Simulation summary

compound; symmetry; method; remark; longitudinal acoustic velocity (vL) [km s⁻¹]; transverse sound velocity [km s⁻¹]; Debye characteristic temperature [K]; lab value
AuIn2; Fm-3m; optB88-vdW; -; 2.82; 1.32; 151; Debye temperature 187 K (CaF2 type, calorimetric, extrapolated to 0 K)
C15 RbBi2; -; r2SCAN+D3; -; 2.50; 1.19; 120; Debye temperature 127 K (single crystal, calorimetric, low-temperature specific heat)
gray antimony (Sb); -; AM05; -; 3.44; 2.09; 211; longitudinal speed of sound 3.4 km/s, transverse speed of sound 1800 m/s (295 K), Debye temperature 220 K (calorimetric, low-temperature limit)
LaIn3; Pm-3m, #221; AM05; -; 3.60; 2.04; 227; Debye temperature 170 K (AuCu3 type, calorimetric, specific heat)
galena (PbS); Fm-3m, #225; BEEF-vdW; -; 3.53; 2.02; 216; longitudinal speed of sound 3450 m/s (300 K, ultrasonic pulse-echo), transverse speed of sound 1910 m/s (NaCl type), Debye temperature 225 K (NaCl type, calorimetric)
pyrite-type NiSe2; -; PBE+D3; D3 may have made this false; 4.82; 2.55; 332; Debye temperature 297 K (calorimetric, low-temperature limit)
La2O2(SO4); C2/c, #15; revTPSS; -; 5.40; 2.70; 374; Debye temperature 360 K (powder, calorimetric, common value for Y, La and Eu compounds, +/-50 K, heat-pulse calorimetry)
MnGeO3; Pbca; PBE+U; -; 5.47; 2.96; 419; "Debye temperature 230 K (orthopyroxene (enstatite type), calorimetric, from heat capacity between 15.6 and 29 K); MnGeO3 (ilmenite structure, R-3): longitudinal speed of sound 6.96 km/s (polycrystal), transverse speed of sound 3.61 km/s (polycrystal)"
γ-CuI; F-43m; r2SCAN+rVV10; -; 3.39; 1.62; 179; longitudinal speed of sound 2.797 km/s (zincblende, single crystal, 300 K, Hill average of single-crystal constants, ultrasonic pulse), Debye temperature 180 K
hexagonal ReB2; P63/mmc; BLYP; -; 7.26; 4.52; 697; Debye temperature 738 K (polycrystal, 300 K, from elastic constants, resonant ultrasound spectroscopy)
chalcopyrite CuGaSe2; -; revPBE+D3; -; 4.39; 2.25; 267; Debye temperature 275 K (chalcopyrite)
Nd3Ni13B2; P6/mmm, #191; BLYP; -; 5.00; 2.60; 359; Debye temperature 285.9 K (calorimetric)
Heusler Pd2HfAl; Fm-3m, #225; DFT (PBEsol); -; 4.29; 1.38; 186; Debye temperature 182 K (polycrystal, calorimetric, T³ term of the low-temperature heat capacity)
fluorite-type CoSi2; Fm-3m; MS2; -; 7.25; 3.33; 478; Debye temperature 510 K
layered perovskite Sr2RuO4; I4/mmm, #139; rev-vdW-DF2; -; 6.29; 3.34; 464; Debye temperature 410 K (calorimetric, T^3 term of the specific heat)
Nb2CAs MAX phase; -; r2SCAN+D4; -; 7.07; 4.08; 553; Debye temperature 520 K (211 MAX phase, calorimetric)